Calculated properties

| Formula | Symmetry | Case | experiment | Functional | Volume [Å³/atom] |
|---|---|---|---|---|---|
| ordered Al0.5Ga0.5SF | Pm | - | - | vdW-DF-C09 | 19.0 |
| BeHg2Te3 | P3m1 | - | - | r2SCAN | 31.1 |
| NiZnGa | Imma | - | - | HSE06 | 15.0 |
| ordered Sc0.5Ga0.25Al0.25N | P3m1 | - | - | PBEsol | 12.5 |
| RuTi3 | Immm | - | - | r²SCAN+D3(BJ)+SOC | 15.4 |
| elemental tantalum | Im-3m | under biaxial strain of -1.5% in the (111) plane | unstrained Ta (Im-3m): volume 18.01 Å³/atom (diffraction) | r²SCAN+SOC | 17.8 |
| Sc2Co3Ga | R-3m | +1% uniaxial strain along [1-100] | - | HSE06 | 13.9 |
| GeRh2Zn | P4/mmm | - | - | HSE06 | 13.5 |